Computed values

Within r2SCAN, InGa3Al2As6 (P3m1) (+0.5% biaxial strain in the (11-20) plane) is found to have a strain normal to the (11-20) plane of -0.288 %.
ordered Mg0.5Cd0.5SnO3 (No. 146) was studied in PBEsol, where its mean electron mass equals 0.23 m_e.
Al3GaSb2As2 (Cmm2) (+3.6% biaxial strain in the (001) plane, other dimensions held) was studied in PBEsol, where its mean distance to the nearest neighbour equals 2.592 Å, its shortest distance from Sb to its first shell of neighbours equals 2.675 Å and its longest distance from Sb to its first shell of neighbours equals 2.690 Å.
Within r2SCAN+rVV10, TiTa2MoAl8 (Imm2) is found to have a density of states within about 0.4 eV of the Fermi level of 0.466 states/eV per atom.
Within r2SCAN, ordered InTe0.5Se0.5 (No. 123) is found to have an energy of formation of -0.16 eV/atom.
Within LDA, intermetallic TiCoNi2Al2 (No. 38) (ε_[010] = -0.8%, uniaxial) is found to have a density of states within about 0.2 eV of the Fermi level of 0.607 states/eV per atom.
ordered Na0.5Li0.5BO2 (No. 82) was studied in HSE06@PBE, where its calculated smallest direct gap equals 8.585 eV.
Within PET-OMat-S (machine-learned potential), GeGaSbTe4 (No. 119) (remark: without LO-TO splitting) is found to have a top optical phonon of 180 cm-1.
Within PBE, Ta2Se8I (No. 97) (-1.6% (001) biaxial strain) is found to have a lattice constant a of 9.612 Å, a lattice constant c of 13.00 Å, a density of 6.198 g/cm³, a mean distance to the nearest neighbour of 2.540 Å, a shortest distance from I to its first shell of neighbours of 3.246 Å and a longest distance from I to its first shell of neighbours of 3.246 Å. In experiments on unstrained Ta2Se8I (I422), a = 9.531, c = 12.824 Å (295 K).
Within LAK, lithium metagallate (LiGaO2) (No. 123) (ε_[001] = -1.6%, uniaxial) is found to have an energy relative to the unstrained cell of 5.023 meV/atom and a uniaxial stress, positive in tension of -7.806 GPa.
Within SevenNet-l3i5 (machine-learned potential), KCu3O2 (R-3m) is found to have an energy of formation of -0.64 eV/atom.
ordered Hf0.75Zr0.25O2 (No. 115) (-0.5% (100) biaxial strain) was studied in HSE06@PBE, where its calculated band gap equals 6.32 eV.
Within MACE-MPA-0 (machine-learned potential), In2GaSbAs2 (No. 156) is found to have a volume of 30.0 Å³/atom.
Within PBE, the lutetium aluminum niobium oxide Lu4AlNbO10 (No. 9) is found to have a shortest distance from Al to its first shell of neighbours of 1.776 Å and a longest distance from Al to its first shell of neighbours of 1.815 Å.
the cobalt ruthenium oxide CoRu2O4 (No. 227) was studied in PET-OMat-S (machine-learned potential) (remark: without LO-TO splitting), where its top optical phonon equals 578 cm-1.
intermetallic PtCu2 (No. 164) was studied in PBE, where its energy of formation equals -0.10 eV/atom.
Within MACE-MPA-0 (machine-learned potential), the nickel palladium antimonide Ni3Pd3Sb2 (No. 119) is found to have a volume of 14.9 Å³/atom.
intermetallic In2Al (No. 139) was studied in PBE, where its density of states within about 0.2 eV of the Fermi level equals 0.477 states/eV per atom.
the cobalt nickel silicide CoNi3Si8 (No. 166) (ε_[100] = +2%, uniaxial) was studied in CHGNet 0.3.0 (machine-learned potential), where its volume equals 13.1 Å³/atom.
ordered ZnSn0.5Ge0.5O3 (No. 146) (-1.5% (0001) biaxial strain) was studied in rigid-ion Morse (force field), where its volume equals 10.0 Å³/atom.
Within PBE, Pb4SSe3 (P4/mmm) (-1.5% uniaxial strain along [001]) is found to have a lowest optical phonon at the zone centre (negative if imaginary) of -39.28 cm⁻¹.
A 2D sheet of tungsten(IV) sulfide (WS2) (in-plane strain: +2%, biaxial) was studied in PBE, where its mean distance to the nearest neighbour equals 2.434 Å, its height between the outermost atoms equals 3.099 Å, its shortest distance from S to its first shell of neighbours equals 2.434 Å and its longest distance from S to its first shell of neighbours equals 2.434 Å.
ordered CdS0.5Se0.5 (No. 156) (ε_[0001] = +2%, uniaxial) was studied in PBE, where its volume equals 28.1 Å³/atom.
Within EAM (force field), Ti3W4 (Fmmm) (-1.6% uniaxial strain along [001]) is found to have an energy relative to the unstrained cell of 3.374 meV/atom and a uniaxial stress, positive in tension of -4.111 GPa.
Within PBEsol+D3(BJ), Cd2SbPTe6 (No. 8) (remark: doubtful: it includes the strain energy of another functional's geometry) is found to have an energy of formation of 0.03 eV/atom.
2H-CuGaO2 (P63/mmc) (-0.5% biaxial strain in the (0001) plane) was studied in WC, where its energy relative to the unstrained cell equals 0.399 meV/atom and its mean in-plane stress, positive in tension equals -1.253 GPa.
Within MACE-MPA-0 (machine-learned potential), the hafnium niobium carbide Hf5NbC6 (No. 12) is found to have a shear modulus (Hill average) of 202.5 GPa, a Young's modulus (Hill average) of 493.6 GPa, a Poisson's ratio (Hill average) of 0.219, a longitudinal speed of sound in a polycrystal of 6.892 km/s, a transverse speed of sound in a polycrystal of 4.134 km/s and an elastic Debye temperature of 589.0 K.
the calcium gold zirconium selenide CaAu2ZrSe4 (No. 119) was studied in PET-OMAD-S (machine-learned potential) (remark: without LO-TO splitting), where its top optical phonon equals 288 cm-1.
the silver copper mercury iodide AgCuHgI4 (No. 16) (under biaxial strain of +2% in the (001) plane, other dimensions fixed) was studied in GFN1-xTB (tight binding), where its energy relative to the unstrained cell equals 3.771 meV/atom and its mean in-plane stress, positive in tension equals 0.798 GPa.
copper aluminum selenide (CuAlSe2) (No. 38) (-1% (001) biaxial strain) was studied in LDA, where its density of states within about 0.2 eV of the Fermi level equals 0.191 states/eV per atom and its mean Fermi velocity equals 8.711 10⁵ m/s.
barium ferroniobate (Ba2FeNbO6) (No. 123) (P4/mmm ordering, 33% unlike pairs) was studied in PBEsol (remark: not the ground state), where its volume equals 13.1 Å³/atom.
the lead tin sulfide Pb3Sn2S7 (No. 139) was studied in LDA (remark: doubtful: it includes the strain energy of another functional's geometry), where its energy of formation equals -0.42 eV/atom.